GGA-PBEsol gives Hf4InC2As (P-6m2) a volume of 16.3 A^3/atom.
HSE06+D3(BJ) predicts that C10H10Cl4N2Pt (C2/m) has a volume of 11.5 A^3/atom. As measured, C10H10Cl4N2Pt (C2/m) has a volume of 11.74 Å³/atom (173 K, diffraction).
SOGGA predicts that Sr2CuNiO3Se (P4/nmm) has a volume of 14.6 A^3/atom.
LDA gives ZrTi2VC4 (C2/m) ((001) biaxial strain, ε = -3.6%) a volume of 9.7 A^3/atom.
r²SCAN gives LiPt2 (Fd-3m) a volume of 16.8 A^3/atom. When LiPt2 (Fd-3m) is measured, the volume is 18.29 Å³/atom (diffraction).
r²SCAN predicts that SnSe (tin selenide) (Pm-3m) has a volume of 24.7 A^3/atom. Measurements on SnSe (Fm-3m) find a volume of 27.27 Å³/atom (diffraction).
r²SCAN predicts that YFe3 (R-3m) has a volume of 15.7 A^3/atom.
optB88-vdW predicts that SiO2 (silica) (P-3m1) has a volume of 9.4 A^3/atom. Experiment gives SiO2 (P3221) a volume of 12.56 Å³/atom (diffraction).
r²SCAN predicts that Mg2Sn2P3Sb (C2) has a volume of 27.1 A^3/atom.
SCAN+rVV10 predicts that CuCN (copper(I) cyanide) (P6mm) ((11-20) biaxial strain, ε = -1.2%) has a volume of 14.2 A^3/atom.
MACE-MPA-0 (machine-learned potential) gives Hf4Zr2InBi2 (Amm2) a volume of 23.0 A^3/atom.
WC predicts that MgSn2PbTe4 (P2/m) has a volume of 31.0 A^3/atom.
GGA-PBEsol gives GdPdAl (Pnma) a volume of 19.6 A^3/atom.
r²SCAN+D3(BJ) predicts that C7H8Se (P21) (under 1 GPa) has a volume of 9.7 A^3/atom.
GAM predicts that TiTa7 (P4/mmm) has a volume of 18.2 A^3/atom.
r²SCAN predicts that CoPtNi3Al5 (I4mm) ((001) biaxial strain, ε = -1.5%) has a volume of 12.1 A^3/atom.
MACE-MPA-0 (machine-learned potential) gives ZnHg3Te4 (P-43m) a volume of 35.2 A^3/atom.
PET-OMat-S (machine-learned potential) predicts that La2Zn6SiGe (Amm2) has a volume of 19.4 A^3/atom.
GGA-PBEsol gives LiMgPdSn (P-42m) a volume of 16.8 A^3/atom. In experiments on LiMgPdSn (F-43m), the volume is 16.54 Å³/atom (diffraction).
GGA-PBEsol gives Mn2AlGaGe2 (Imma) (spins alternating (110) planes) a volume of 14.7 A^3/atom.
PET-OMAD-S (machine-learned potential) predicts that RhSn (P213) (under 4.5 GPa) has a volume of 16.4 A^3/atom. In experiments on RhSn (P213) at ambient pressure, the volume is 16.92 Å³/atom (diffraction).
r²SCAN gives YGa3 (I4/mmm) a volume of 19.5 A^3/atom.
r²SCAN+rVV10 gives CaAg2Si2 (I4/mmm) ((100) biaxial strain, ε = -2.4%) a volume of 18.2 A^3/atom.
HSE predicts that orthorhombic cadmium diphosphide ((100) biaxial strain, ε = +1%) has a volume of 23.7 A^3/atom. When unstrained CdP2 (Pna21) is measured, the volume is 23.07 Å³/atom (diffraction).